First-principles data

Crystal	Space group	Case	Method	Remark	Result	measured
CsNaGe2Br6	Pm	-	r²SCAN+D3(BJ)	-	electron band mass 0.58 m_0	-
LiBaPrTeO6	F-43m	-	HSE03	-	calculated band gap Eg 0.0 eV	-
K2TiMoO6	Amm2	-	GGA-PBE	-	electron band mass 1.02 m_0	-
BaSnO2S	P4/mmm	under 6 GPa	GGA-PBE	doubtful	density of states N(E) averaged over approximately EF ± 0.2 eV 0.062 states/eV per atom	-
Bi2Te3	-	sheet	GGA-PBE	-	E_form -0.2 eV atom⁻¹	-
SnGeO2	P4mm	-	GW (G0W0 from PBE)	-	calculated lowest direct bandgap 2.721 eV	-
Cs2CuAsBr6	P4/mmm	-	GGA-PBEsol	-	E_form -1.1 eV atom⁻¹	-
white tin (tin)	-	-	DFT-LDA	-	volume 26 Å³/atom	volume 27.06 Å³/atom (298 K, diffraction)